Crystal; Symmetry; System; experiment; Theory; Result
B2NP; P3m1; -; -; DFT (PBEsol); "unit cell dimension a 2.876 Å; c-axis lattice parameter 4.853 Å; mass density 3.182 g/cm3; nearest-neighbor distance averaged over all atoms 1.689 Å"
Tl3VSe4; I-43m; -; -; DFT (PBE); "unit cell dimension a 7.906 Å; mass density 6.587 g/cm3; nearest-neighbor distance averaged over all atoms 2.646 Å"
LaNd3Mn4O12; Pm; -; -; PBE+U; "unit cell dimension a 5.500 Å; b lattice parameter 7.676 Å; c-axis lattice parameter 5.936 Å; conventional unit-cell parameter β 90.00 deg"
wurtzite AlSb; -; (0001)-plane biaxial strain: +1.5%; unstrained AlSb (F-43m): density 4.26 g/cm³ (300 K); DFT-LDA; "unit cell dimension a 4.386 Å; c-axis lattice parameter 7.065 Å; mass density 4.197 g/cm3; nearest-neighbor distance averaged over all atoms 2.666 Å; shortest Sb–X distance (X in the first shell) 2.666 Å; longest Sb bond length in the first coordination shell 2.676 Å"
BN; -; 2D slab; -; DFT (PBEsol); "unit cell dimension a 2.504 Å; nearest-neighbor distance averaged over all atoms 1.445 Å; thickness excluding van der Waals radii 0.000 Å; shortest N–X distance (X in the first shell) 1.445 Å; longest N bond length in the first coordination shell 1.445 Å"
double perovskite CaBa2TeO6; -; -; a = 8.354 Å (cubic double perovskite (elpasolite type), single crystal, 293 K, single-crystal X-ray diffraction), density 6.04 g/cm³ (perovskite-type, X-ray density); DFT (PBEsol); "unit cell dimension a 8.397 Å; mass density 6.040 g/cm3; nearest-neighbor distance averaged over all atoms 2.178 Å; shortest Ca–X distance (X in the first shell) 2.259 Å; longest Ca bond length in the first coordination shell 2.259 Å"
Lu2MnFe3; P3m1; -; -; DFT (PBE); "unit cell dimension a 5.050 Å; c-axis lattice parameter 8.223 Å"
SnWTe4; P3m1; under 4.5 GPa pressure; -; rev-vdW-DF2; "unit cell dimension a 3.575 Å; c-axis lattice parameter 13.86 Å; mass density 8.799 g/cm3; nearest-neighbor distance averaged over all atoms 2.876 Å; shortest Sn–X distance (X in the first shell) 3.005 Å; longest Sn bond length in the first coordination shell 3.020 Å"
WTaC; C2/m; (001)-plane biaxial strain: -2.4%; -; DFT (PBE); "unit cell dimension a 10.70 Å; b lattice parameter 3.017 Å; c-axis lattice parameter 5.392 Å; mass density 16.24 g/cm3; nearest-neighbor distance averaged over all atoms 2.118 Å; shortest W–X distance (X in the first shell) 2.104 Å"
PdCoFe; P3m1; uniaxial strain ε = -2% along [0001]; -; DFT (PBEsol); "unit cell dimension a 2.655 Å; c-axis lattice parameter 6.050 Å; mass density 9.944 g/cm3; nearest-neighbor distance averaged over all atoms 2.452 Å; shortest Fe–X distance (X in the first shell) 2.376 Å; longest Fe bond length in the first coordination shell 2.655 Å"
NiPd; Pmmn; -; -; DFT (PBEsol); "unit cell dimension a 2.652 Å; b lattice parameter 3.591 Å; c-axis lattice parameter 5.307 Å; mass density 10.85 g/cm3; nearest-neighbor distance averaged over all atoms 2.509 Å"
2H-CuGaO2; P63/mmc; -; CuGaO2 (R-3m): density 6.034 g/cm³ (X-ray); DFT (PBEsol); "unit cell dimension a 2.974 Å; c-axis lattice parameter 11.43 Å; mass density 6.271 g/cm3; nearest-neighbor distance averaged over all atoms 1.882 Å"